DFT results

crystal & symmetry & case & theory & remark & formation energy from the elements [eV atom⁻¹] & experiment \\
\hline
In$_{5}$N$_{3}$As$_{2}$ & No. 160 & - & r2SCAN & doubtful: it includes the strain energy of another functional's geometry & 0.00 & - \\
Ti$_{3}$Sb$_{4}$ & No. 139 & - & PBEsol & - & -0.41 & - \\
TeBiCl & No. 156 & - & PBEsol+D3 & doubtful: it relaxed to a cell whose proportions differ from the given one's by over 8% & -0.73 & TeBiCl (P63mc): formation enthalpy -165.2 kJ/mol (298 K, from decomposition vapour pressure data) \\
Zn6SSe2Te3 & Pm & - & LDA & doubtful: it includes the strain energy of another functional's geometry & -0.56 & - \\
LuPtC$_{2}$ & No. 129 & - & r2SCAN & - & -0.19 & - \\
ordered InP$_{0.5}$As$_{0.5}$ & No. 164 & P-3m1 chemical order, 12% hetero-pairs & PET-MAD-S 1.6 (machine-learned potential) & - & -0.04 & - \\
MnNi$_{2}$ & No. 63 & - & MACE-MPA-0 (machine-learned potential) & not the ground state & -0.04 & - \\
Ti$_{3}$CoIr$_{2}$Si$_{3}$ & No. 156 & - & PBEsol & - & -0.46 & - \\